At the SevenNet-0 (machine-learned potential) level, Hf4BC3 (Pm-3m) shows a volume per atom of 13.0 A^3/atom.
According to DFT (r2SCAN), CoNi₂ (Cmcm) has a volume per atom of 10.6 A^3/atom.
At the DFT (r2SCAN) level, PtSn4 (Ccce) shows a volume per atom of 24.0 A^3/atom. Experiment gives it a volume of 23.39 Å³/atom (diffraction).
According to rVV10, C₆H₆N₂O₄S (Cc) (at 1.5 GPa) has a volume per atom of 9.4 A^3/atom. In the lab, C6H6N2O4S (Cc) at ambient pressure shows a volume of 10.65 Å³/atom (291 K, diffraction).
According to DFT (PBEsol), TiHf₅NiPt (Pmm2) has a volume per atom of 18.1 A^3/atom.
At the hybrid DFT (HSE06) level, chalcopyrite AgAlTe₂ (-3% biaxial strain in the (100) plane) shows a volume per atom of 30.0 A^3/atom. In the lab, unstrained AgAlTe2 (I-42d) shows a volume of 29.31 Å³/atom (diffraction).
According to DFT (PBEsol), SrCu₄Sn₂ (I4/mcm) (+2.4% biaxial strain in the (001) plane) has a volume per atom of 18.7 A^3/atom.
According to DFT (r2SCAN), Cs₃H₂F (P3̄m1) has a volume per atom of 30.4 A^3/atom.
According to DFT (r2SCAN), Ni₃Cu₇ (C2/m) has a volume per atom of 11.1 A^3/atom.
At the hybrid DFT (HSE06) level, Ti5Mo4Al (P4/mmm) shows a volume per atom of 15.8 A^3/atom.
At the PET-OMat-S (machine-learned potential) level, Ca2SbH (P4/nmm) shows a volume per atom of 23.1 A^3/atom.
According to DFT (PBEsol), Ca2ZnWO6 (R3) has a volume per atom of 11.9 A^3/atom.